{"formula": "AgAlGeS4", "sg": "P1", "xc": "TASK", "effective mass of electrons [m₀]": 1.55}
{"formula": "LiNi5", "sg": "P-62m", "xc": "PBEsol", "average volume per atom [Å³ per atom]": 10.4}
{"formula": "Y8Fe", "sg": "P-62m", "xc": "PBEsol", "density [g/cc]": 5.067, "average nearest-neighbor distance [Å]": 3.081, "cell length a [Å]": 8.926, "c [Å]": 3.644, "avg. NN distance at the Fe site (6 neighbors) [Å]": 2.777}
{"formula": "Ba2ScBiO6", "sg": "Fm-3m", "xc": "HSE06", "remark": "doubtful", "hole effective mass m_h* harmonically averaged over directions [m₀]": 1.152}
{"formula": "Zr5CdPb3", "sg": "P63/mcm", "case": "-1% biaxial strain in the (0001) plane", "xc": "r2SCAN", "N(E) within ~0.4 eV of E_F [states/eV per atom]": 0.722, "strain-induced change in total energy [meV per atom]": 3.675, "direction-averaged in-plane stress σ_ip (positive for tension) [GPa]": -2.485}
{"formula": "Zr4TiC2Se", "sg": "P-6m2", "xc": "MACE-MPA-0 (machine-learned potential)", "Voigt–Reuss–Hill shear modulus [GPa]": 55.81, "Young's modulus (Voigt–Reuss–Hill average) [GPa]": 146.9, "elastic stiffness coefficient c11 [GPa]": 233.0, "elastic stiffness coefficient c12 [GPa]": 90.11, "elastic stiffness coefficient c13 [GPa]": 84.01, "elastic stiffness coefficient c33 [GPa]": 217.2}
{"formula": "Pb4S2SeTe", "sg": "R-3m", "case": "20% unlike-species pairs, R-3m ordering", "xc": "SevenNet-0 (machine-learned potential)", "formation energy [eV atom⁻¹]": -0.52}
{"formula": "La2ScAlO6", "sg": "C2/m", "xc": "r2SCAN+rVV10", "hole effective mass m_h* harmonically averaged over directions [m₀]": 1.476}
{"formula": "MoCo2Al3", "sg": "P4/mmm", "xc": "LDA", "average volume per atom [Å³ per atom]": 12.2}
{"formula": "Na4NiO4", "sg": "C2/m", "xc": "SCAN+rVV10", "remark": "doubtful: it includes the strain energy of another functional's geometry", "formation energy [eV atom⁻¹]": -1.39}
{"formula": "BaSr2CaZr2Ti2O12", "sg": "R3m", "xc": "PBEsol", "formation energy [eV atom⁻¹]": -3.30}
{"formula": "C2H5NO2", "sg": "P31", "case": "at 4 GPa", "observed": "C2H5NO2 (P32) at ambient pressure: volume = 7.79 Å³/atom (173 K, diffraction)", "xc": "r2SCAN+D3(BJ)", "average volume per atom [Å³ per atom]": 6.8}
{"formula": "Hg4ZnSe4Te", "sg": "Imm2", "case": "under biaxial strain of +1% in the (001) plane", "xc": "r2SCAN", "computed band gap E_g [eV]": 0.00}
{"formula": "Sc3SbTe2", "sg": "C2/c", "xc": "PBEsol", "N(E) within ~0.4 eV of E_F [states/eV per atom]": 0.607, "ΔE relative to the Immm configuration [meV per atom]": -0.717}
{"formula": "HfTiVTe6", "sg": "P3m1", "case": "under biaxial strain of -1.6% in the (0001) plane", "xc": "HSE06+D3(BJ)", "net spin moment [Bohr magnetons per atom]": 0.14}
{"formula": "LuSb2O4Cl", "sg": "P4/mmm", "xc": "SevenNet-l3i5 (machine-learned potential)", "B_0 [GPa]": 82}